{"compound": "BeHg₃S₂Se₂", "space_group": "#42", "method": "evGW0@PBEsol", "calculated bandgap [eV]": 0.8}
{"compound": "C40 VSi₂", "space_group": "#180", "method": "LDA", "remark": "doubtful: it includes the strain energy of another functional's geometry", "energy difference ΔE with respect to the P6422 phase [meV per atom]": 0.01}
{"compound": "Hf₃ZrCN₃", "space_group": "#221", "system": "+1.6% biaxial strain in the (110) plane, other dimensions held", "method": "r2SCAN", "average distance from each atom to its closest neighbor [Å]": 2.303, "minimum first-shell coordination distance d_min of Hf [Å]": 2.303, "first-shell Hf bond distance (max.) [Å]": 2.321}
{"compound": "Si2GeSn", "space_group": "Cm", "system": "-0.5% uniaxial strain along [010]", "method": "HSE06", "calculated bandgap [eV]": 0.4}
{"compound": "CaMgScIn", "space_group": "#216", "method": "r2SCAN", "density of states within about 0.2 eV of the Fermi energy [states/eV per atom]": 0.585, "average band velocity magnitude at EF [10⁵ m/s]": 3.359}
{"compound": "WTi₂C₂Si", "space_group": "#194", "method": "HSE06", "volume [A^3/atom]": 12}
{"compound": "Cu₃Co₄Ge₂", "space_group": "#164", "method": "PET-OMat-S (machine-learned potential)", "remark": "without LO-TO splitting", "ω_max(Γ) [cm^-1]": 258}
{"compound": "Pd₉AlSn₂", "space_group": "#164", "method": "PBEsol", "density of states within about 0.4 eV of the Fermi energy [states/eV per atom]": 0.614, "VRH shear modulus G [GPa]": 58.58, "Young's modulus (Voigt–Reuss–Hill average) [GPa]": 158.8, "highest Gamma-point phonon wavenumber of the calculated cell [cm^-1]": 223.8, "excess enthalpy over a mechanical mixture of Pm3̄m Pd₃Sn and Pm3̄m Pd₃Al [meV per atom]": 10.25, "Poisson's ratio νH in the Hill approximation": 0.356}
{"compound": "rhombohedral WS₂", "system": "-2.4% uniaxial strain along [1-100]", "expt.": "WS2 (P63/mmc): highest zone-centre phonon 438 cm⁻¹ (at 300 K, by infrared reflectance, on a pressed pellet)", "method": "HSE06+D3", "remark": "without LO-TO splitting", "ω_max(Γ) [cm^-1]": 462}
{"compound": "Au₃Pd₂In", "space_group": "#187", "method": "PET-OMat-S (machine-learned potential)", "volume [A^3/atom]": 18}
{"compound": "BaSbBiO₆", "space_group": "#149", "method": "r2SCAN", "remark": "doubtful", "direction-averaged hole mass mh (harmonic mean) [m_0]": 5.186}
{"compound": "HfTiB₄", "space_group": "#191", "system": "2 + 2 superlattice", "method": "r2SCAN", "density [g/cm³]": 8.110, "average distance from each atom to its closest neighbor [Å]": 2.002, "lattice constant a [Å]": 3.083, "length of lattice vector c [Å]": 13.41, "mean nearest-neighbour (NN) distance of titanium for a coordination number of 12 [Å]": 2.390, "mean nearest-neighbour (NN) distance of hafnium for a coordination number of 12 [Å]": 2.502}
{"compound": "TiRu₂Al₃", "space_group": "#123", "system": "on the lattice of TiCo2Al3", "method": "r2SCAN", "average distance from each atom to its closest neighbor [Å]": 2.517, "⟨dNN⟩ (Ru site, 8-fold coordination) [Å]": 2.487}
{"compound": "Sn₂SeS", "space_group": "#141", "method": "PBEsol", "volume [A^3/atom]": 25}
{"compound": "MgCu₂SiSeTe₃", "space_group": "#8", "method": "DD-r²SCANH", "calculated bandgap [eV]": 1.7}
{"compound": "PbBeSnTe₃", "space_group": "#44", "method": "MACE-MPA-0 (machine-learned potential)", "E_form [eV per atom]": -0.1}
{"compound": "Pd₂B", "space_group": "#58", "method": "vdW-DF-cx", "density of states within about 0.4 eV of the Fermi energy [states/eV per atom]": 0.262}
{"compound": "Ta₃Nb₃As₃Sb₂P", "space_group": "#5", "system": "-2.25% biaxial strain in the (001) plane", "method": "r2SCAN", "first-shell Nb bond distance (max.) [Å]": 2.747, "relative change in the (001) interplanar spacing [%]": 0.995}
{"compound": "Mo5RuRhAl", "space_group": "Pmm2", "method": "PET-OMat-S (machine-learned potential)", "E_form [eV per atom]": -0.1}
{"compound": "LaYV₂O₈", "space_group": "#119", "method": "PBEsol", "E_form [eV per atom]": -3.1}
{"compound": "CrAu₄", "space_group": "#12", "expt.": "CrAu4 (Au4X structure, I4/m): ordered moment 3.2 μB (for Cr, literature magnetic measurement)", "method": "r2SCAN", "density of states within about 0.4 eV of the Fermi energy [states/eV per atom]": 0.366, "largest on-site spin moment [Bohr magnetons]": 3.910}
{"compound": "InAl₂GaAsBi₃", "space_group": "#6", "system": "at 2 GPa", "method": "LDA", "volume [A^3/atom]": 29}
{"compound": "MgSe", "space_group": "#136", "system": "-0.8% biaxial strain in the (100) plane", "expt.": "unstrained MgSe (zinc blende, F-43m): band gap 4.05 eV (300 K)", "method": "PBEsol+D4", "calculated direct band gap [eV]": 2.599}
{"compound": "CsGaC₂S₆", "space_group": "#148", "method": "PBEsol", "direction-averaged hole mass mh (harmonic mean) [m_0]": 1.126, "VRH shear modulus G [GPa]": 11.69, "Young's modulus (Voigt–Reuss–Hill average) [GPa]": 30.57, "c11 [GPa]": 60.10, "c12 [GPa]": 12.15}
{"compound": "ZrScInAl", "space_group": "#139", "method": "PET-OMat-S (machine-learned potential)", "E_form [eV per atom]": -0.4}
{"compound": "SrPt₂Al₉", "space_group": "#191", "system": "on the lattice of SrCo2Al9", "method": "r2SCAN", "average distance from each atom to its closest neighbor [Å]": 2.540, "⟨dNN⟩ (Pt site, 9-fold coordination) [Å]": 2.507}
{"compound": "MgGa₂S₄", "space_group": "#111", "method": "SOGGA", "electron band mass [m_0]": 0.23}
{"compound": "LaNi₂Si₂", "space_group": "#139", "method": "PBEsol", "volume [A^3/atom]": 16}
{"compound": "BSi₂As", "space_group": "#122", "system": "+1.5% biaxial strain in the (001) plane, other dimensions held", "method": "GW (G₀W₀@HSE06)", "calculated bandgap [eV]": 0.8}
{"compound": "Zr₃Cu₂", "space_group": "#139", "method": "r²SCAN+SOC", "calculated bandgap [eV]": 0.0}
{"compound": "V₂MoCr", "space_group": "#225", "method": "PBEsol", "compression modulus [GPa]": 238}
{"compound": "Zr₃C₂", "space_group": "#164", "method": "r²SCAN+SOC", "density of states within about 0.2 eV of the Fermi energy [states/eV per atom]": 0.515}